Calculated properties

- VTi3Si4 (space group #47), ε_biax = +3% in the (010) plane, all other strains zero: WC calculated band gap 0.00 eV
- YAlO3 (space group Imma), +2% biaxial strain in the (001) plane: HSE06@PBE calculated band gap 6.35 eV
- Sn2LaKO6 (space group #123), under an applied pressure of 2.5 GPa: PBE0@PBE calculated band gap 4.06 eV
- ZnSiN2 (space group P3m1), +1% uniaxial strain along [0001]: GW (G₀W₀@PBE) calculated band gap 1.69 eV
- Zn3MgO4 (space group #156), +0.5% equibiaxial strain in (0001): PBEsol+D3 calculated band gap 1.32 eV; vs expt.: Zn3MgO4 (alloy, P63mc): band gap = 3.83 eV (film, optical absorption)
- SnSi2 (space group #139), -1.5% equibiaxial strain in (110): PBE calculated band gap 0.00 eV
- Sn4ZnCdO10 (space group #38): optB88-vdW calculated band gap 0.77 eV
- CuAu-ordered Ga2PAs (space group #115), ε_biax = +2% in the (100) plane, all other strains zero: PBEsol calculated band gap 0.65 eV; vs expt.: unstrained Ga2PAs (alloy, F-43m): band gap = 2.0 eV (300 K)